First-principles data

When C$_{14}$H$_{24}$Pb$_{2}$ (C2/m) is calculated with PET-MAD-S 1.6+D3(BJ) (machine-learned potential), the V/N is 11.1 Å³/atom.
We ran r²SCAN on AlAuV$_{4}$B$_{2}$ (P$\bar{6}$m2) (with the lattice vectors of V$_{4}$AuAlC$_{2}$) and found that its single-crystal elastic constant C33 is 362.3 GPa, its single-crystal elastic constant C44 is 117.3 GPa, its Voigt-Reuss-Hill Poisson ratio ν$_{VRH}$ is 0.277, its longitudinal sound speed in the polycrystalline material is 6.814 km s⁻¹, its v$_{t}$ (polycrystal) is 3.786 km s⁻¹ and its Debye temperature derived from elastic moduli is 546.6 K.
We ran MS1 on Al$_{4}$Cu$_{4}$NiCo (Cm) and found that its electronic density of states near the Fermi level (within about 0.2 eV) is 0.499 states/eV per atom.
When Bi$_{2}$Mg$_{2}$SrO$_{8}$ (R$\bar{3}$) is calculated with mBEEF, the calculated band gap is 1.33 eV.
We ran LDA on SnV2S6 (C2/m) (spins ferromagnetic) and found that its net spin moment is 0.13 Bohr magnetons per atom.
We ran r2SCAN+D3(BJ) on Bi$_{4}$Ge$_{3}$O$_{12}$ (I4/mmm) ([110] axis strained by +4.5%, remaining dimensions unchanged) and found that its lowest photon energy hν with α ≥ 10 μm⁻¹ is 4.000 eV, its optical reflectivity at a wavelength of 589 nm is 19.03 %, its optical constant n at 589 nm is 2.548, its extinction coefficient at 589 nm is 0.000, its optical constant n at 193 nm is 2.507 and its extinction coefficient at 193 nm is 1.540. When unstrained Bi4Ge3O12 (I-43d) is measured, the refractive index is 2.15 (quoted scintillator value).
When LiYBaSe$_{3}$ (Cmcm) is calculated with MACE-MPA-0 (machine-learned potential), the shear modulus (VRH average) is 19.30 GPa, the E$_{Hill}$ is 50.10 GPa, the Voigt-Reuss-Hill Poisson ratio ν$_{VRH}$ is 0.298, the longitudinal sound speed in the polycrystalline material is 3.736 km s⁻¹, the v$_{t}$ (polycrystal) is 2.004 km s⁻¹ and the Debye temperature derived from elastic moduli is 221.9 K.
We ran MS-B86bl on ZrTi3Co2Ge2 (Pm) and found that its electronic density of states near the Fermi level (within about 0.2 eV) is 0.795 states/eV per atom.
We ran RPA@PBEsol on Co$_{2}$Rh (Fd$\bar{3}$m) (remark: doubtful: it includes the strain energy of another functional's geometry) and found that its formation energy is 0.01 eV atom⁻¹.
When CuSiBiS (R3m) is calculated with LDA, the V/N is 21.9 Å³/atom.
We ran PBEsol on SrInCuS2Se (Cmcm) and found that its V/N is 21.4 Å³/atom.
When Ni$_{5}$CoFe$_{4}$Mn$_{2}$ (Pmm2) is calculated with MEAM (force field), the lowest zone-centre optic mode frequency (negative when imaginary) is -32.24 cm⁻¹.
We ran PBEsol+DMFT on InPt$_{6}$Co (P4/mmm) (+0.5% biaxial strain parallel to (001)) (remark: not the ground state) and found that its calculated band gap is 0.00 eV.
When Ag$_{2}$MgTeSe$_{4}$ (P2/m) is calculated with PET-OMAD-S (machine-learned potential), the V/N is 21.6 Å³/atom.
We ran vdW-DF2 on TiMoSe2Te2 (C2/m) and found that its electronic density of states near the Fermi level (within about 0.4 eV) is 0.738 states/eV per atom.
We ran PBEsol on Mn$_{3}$Co$_{4}$Fe$_{3}$ (P3m1) and found that its formation energy is -0.01 eV atom⁻¹.
We ran PBEsol on TaCo$_{2}$Si$_{2}$ (I4/mmm) (+1.2% biaxial strain parallel to (100)) and found that its V/N is 12.6 Å³/atom.
When Cu$_{4}$P$_{2}$O$_{9}$ (Pnma) (with the lattice vectors of Ni$_{4}$P$_{2}$O$_{9}$) is calculated with r²SCAN, the largest atomic spin magnetic moment is 0.732 μB.
When Pt$_{4}$TiZr$_{2}$Si$_{4}$ (Immm) (-2.4% axial strain in the [010] direction) is calculated with PBEsol, the V/N is 15.7 Å³/atom.
When HgO (Pm-3m) is calculated with HSEsol, the calculated band gap is 0.00 eV. In the lab, HgO (Pnma) shows a band gap of 2.15 eV (300 K).
When RhIr$_{2}$Se$_{8}$ (P$\bar{1}$) is calculated with PET-OMAD-S (machine-learned potential), the V/N is 19.1 Å³/atom.
We ran PBEsol on Ta4V6PbSi (P-3m1) (on the lattice of Ta4V6GeSi) and found that its calculated band gap is 0.00 eV.
We ran HSE06 on ZrMnY$_{2}$S$_{6}$ (R3) (uud state) and found that its net spin moment is 0.17 Bohr magnetons per atom.
When α-MoCl4 (C2/m) (on the lattice of NbCl4) is calculated with r2SCAN+rVV10 (remark: doubtful: the cells may be in different spin or electronic states, so their differences needn't come from the stated change), the avg. NN distance r$_{NN}$ is 2.354 Å and the average nearest-neighbor distance at the 6-coordinate Mo site is 2.394 Å.
We ran r²SCAN on In2AgAu3Sn3 (P3m1) (+2.25% shear strain between [11-20] and [0001]) and found that its E$_{strain}$ is 0.377 meV per atom and its shearing stress is 0.300 GPa.
We ran MS0 on PtIrBa$_{2}$Se$_{6}$ (Fm$\bar{3}$m) (at 4 GPa) and found that its electronic density of states near the Fermi level (within about 0.2 eV) is 1.056 states/eV per atom.
When Fe$_{2}$Li$_{2}$Sr$_{3}$O$_{5}$Se$_{2}$ (I4/mmm) is calculated with PET-OMat-S (machine-learned potential), the shear modulus (VRH average) is 43.26 GPa, the E$_{Hill}$ is 108.7 GPa, the single-crystal elastic constant C11 is 140.3 GPa, the single-crystal elastic constant C12 is 80.64 GPa, the single-crystal elastic constant C13 is 42.54 GPa and the single-crystal elastic constant C33 is 89.81 GPa.
When NiCo2Pd (P3m1) is calculated with r²SCAN, the calculated band gap is 0.00 eV.
We ran LAK on BaGeAs$_{2}$O$_{8}$ (C2/m) and found that its V/N is 14.3 Å³/atom.
We ran PBEsol on YS2 (P21/c) and found that its V/N is 19.3 Å³/atom.
When Cd3Pb2Se4Te (R3m) is calculated with r²SCAN, the calculated lowest direct band-gap energy E$_{dir}$ is 0.615 eV.
We ran r²SCAN on MnNi2InN (P4/mmm) and found that its net spin moment is 0.63 Bohr magnetons per atom.